First-principles data

With r2SCAN+SOC, we obtain for TaZr2CN [C2, no. 5] a cell volume per atom of 14.0 Å³/atom. Calculations on InCl3 [R-3] (at 3 GPa) with HSE06+D3(BJ) yield a cell volume per atom of 23.0 Å³/atom. Calculations on Hg2Cd3SSe4 [R3m, no. 160] with DFT (r2SCAN) yield a cell volume per atom of 28.4 Å³/atom. Calculations on CuCoLaLi [C2, no. 5] with PET-OMat-S (machine-learned potential) yield a cell volume per atom of 19.0 Å³/atom. With DFT-PBEsol, we obtain for MgCaLi2Br4Cl2 [P1, no. 1] (uniaxial strain ∥ [010]: +2%) a cell volume per atom of 24.2 Å³/atom. Calculations on ZnSnO3 [C2/m] with rVV10 yield a cell volume per atom of 13.1 Å³/atom. With DFT (r2SCAN), we obtain for Ta6Zr3BC2 [C2/m, no. 12] a cell volume per atom of 16.5 Å³/atom. Calculations on NiWTi2 [P4/mmm, no. 123] with PET-OMat-S (machine-learned potential) yield a cell volume per atom of 14.9 Å³/atom. Experimentally, unstrained TiB2 (P6/mmm) has a volume of 8.55 Å³/atom (diffraction). With DFT (r2SCAN), we obtain for AlB2-type TiB2 [P6/mmm, no. 191] ((10-10)-plane biaxial strain: +2.4%) a cell volume per atom of 8.9 Å³/atom. Calculations on BiSrCaAsO6 [R3, no. 146] with PET-MAD-S 1.6 (machine-learned potential) yield a cell volume per atom of 13.3 Å³/atom. With DFT (LDA), we obtain for Al3InSb2P2 [P3m1, no. 156] a cell volume per atom of 25.2 Å³/atom. With DFT (r2SCAN), we obtain for AlGaIn3Sb5 [R3m, no. 160] a cell volume per atom of 32.7 Å³/atom.